Computed values

DFT-LDA run on Ag₂TlBSe₄ (#82) finished: atomic volume = 22.9 Å³/atom
MACE-MPA-0 (machine-learned potential) run on MgScAlO₄ (#74) finished: atomic volume = 11.0 Å³/atom
r²SCAN run on ordered Mg₀.₇₅Zn₀.₂₅O (#12), (100) biaxial strain, ε = -1.5% finished: atomic volume = 9.1 Å³/atom
GGA-PBEsol run on NbAs₂ (niobium diarsenide) (#181) finished: atomic volume = 16.4 Å³/atom [experiment: NbAs2 (C2/m): volume = 18.01 Å³/atom (295 K, diffraction)]
r²SCAN run on Ca₃VO₄ (#13) finished: atomic volume = 12.6 Å³/atom
TM run on Al₂In₂PAsSb₂ (#8) finished: atomic volume = 27.5 Å³/atom
r²SCAN run on Rh₅Cu (#123) finished: atomic volume = 13.4 Å³/atom
PET-OMat-S (machine-learned potential) run on ScIn₂AlN₄ (#166) finished: atomic volume = 11.5 Å³/atom
DFT-LDA run on Ga₅Al₃P₅As₃ (#156) finished: atomic volume = 20.7 Å³/atom
GGA-PBEsol run on Ir (R-3m) finished: atomic volume = 14.1 Å³/atom [experiment: Ir (Fm-3m): volume = 14.15 Å³/atom (diffraction)]
vdW-DF2 run on SrRhGe3 (I4mm), at 2.5 GPa finished: atomic volume = 22.1 Å³/atom
GGA-PBEsol run on FeB (iron monoboride) (#187), (112̄0) biaxial strain, ε = +2.25% finished: atomic volume = 8.2 Å³/atom [experiment: unstrained FeB (Pnma): volume = 8.23 Å³/atom (300 K, diffraction)]
r²SCAN run on Al₃B₂As₅ (#44), (100) biaxial strain, ε = -1.5% finished: atomic volume = 18.5 Å³/atom
BEEF-vdW run on Li4IrCu (I422) finished: atomic volume = 15.7 Å³/atom
PET-OMat-S+D3(BJ) (machine-learned potential) run on CsLiSe (#129) finished: atomic volume = 28.0 Å³/atom
r2SCAN+D3(BJ) run on Cd₃SnSeTe₃ (#160) finished: atomic volume = 35.1 Å³/atom